crystal & symmetry & case & method & remark & computed direct band gap [eV] & observed \\
\hline
CdZn$_4$S$_3$Te$_2$ & R3m, No. 160 & (11-20)-oriented surface, film thickness 8.3 Å & HSE06 & - & 2.574 & - \\
Mg$_4$ZnO$_5$ & C2/m, No. 12 & (100)-oriented surface, film thickness 17.2 Å & PBEsol & - & 0.296 & - \\
K$_4$PtPd & R-3m, No. 166 & (11-20)-oriented surface, film thickness 8.0 Å & HSE06@PBE & - & 1.084 & - \\
LiAgF$_2$ & P6$_3$/mmc, No. 194 & - & HSE06@PBE & - & 3.945 & - \\
ScAlN$_2$ & P4/mmm, No. 123 & - & HSE06 & - & 1.868 & - \\
Mo$_2$S$_3$Se & C2/m, No. 12 & - & PBE0@PBE & - & 2.571 & - \\
α-GeSe & - & sheet, 4-layer stack & LDA & - & 0.847 & GeSe (Pnma): smallest direct gap 1.52 eV (nanostructure, 4 layers, diffuse reflectance) \\
cubic BP & - & - & HSE06 & - & 4.347 & BP (F-43m): smallest direct gap 4.25 eV (film, photo- and electroreflectance) \\
Sr$_2$HfSnO$_6$ & I4/m, No. 87 & (100)-oriented surface, film thickness 5.8 Å & HSE06 & - & 4.416 & - \\
B$_3$NP$_2$ & Imm2, No. 44 & - & vdW-DF-cx & - & 1.149 & - \\
pyrite-type ZnSe$_2$ & - & (110)-oriented surface, film thickness 8.8 Å & PBE & - & 0.979 & - \\
InGa2N3 & Cmc21 & (100) surface, 9.9 Å film & PBEsol & - & 1.262 & - \\
tetragonal AgInS$_2$ & - & (110)-oriented surface, film thickness 8.2 Å & GLLB-SC & - & 2.554 & bulk AgInS2 (chalcopyrite, I-42d): band gap 1.87 eV (direct) \\
AlGa2N3 & Imm2 & (100) surface, 6.3 Å film & PBE & - & 2.100 & AlGa2N3 (alloy, P63mc): band gap 4.09 eV (film, photoluminescence peak) \\
CuPt-ordered In2PAs & R3m & (11-20) surface, 8.4 Å film & revPBE & - & 1.177 & - \\
Hg2SeTe & P3m1 & (11-20) surface, 9.1 Å film & HSE06 & - & 1.333 & - \\
KO$_3$Br & R3m, No. 160 & (11-20)-oriented surface, film thickness 11.8 Å & r2SCAN & - & 4.577 & - \\
WSiC$_2$ & P3m1, No. 156 & (11-20)-oriented surface, film thickness 4.6 Å & PBE & - & 0.277 & - \\
rhombohedral LaOF & - & (0001)-oriented surface, film thickness 13.4 Å & PBEsol+D3(BJ) & - & 4.113 & - \\
LiAgCl$_2$ & R3m, No. 160 & (11-20)-oriented surface, film thickness 4.0 Å & HSE06 & - & 4.757 & - \\
GeSb$_2$Se$_2$Te$_2$ & R3m, No. 160 & sheet, number of layers: 1 & LDA & - & 0.480 & - \\
3R-MoSSe & - & sheet, 3-layer stack & PBE+rVV10L & - & 0.463 & - \\
AlN & F-43m & - & PBEsol & - & 4.032 & AlN (F-43m): smallest direct gap 5.93 eV (film, spectroscopic ellipsometry) \\
Si$_3$H & P-3m1, No. 164 & - & HSEsol & doubtful: the step to a band edge, which was taken from another method's bands, may not hold here & 2.035 & - \\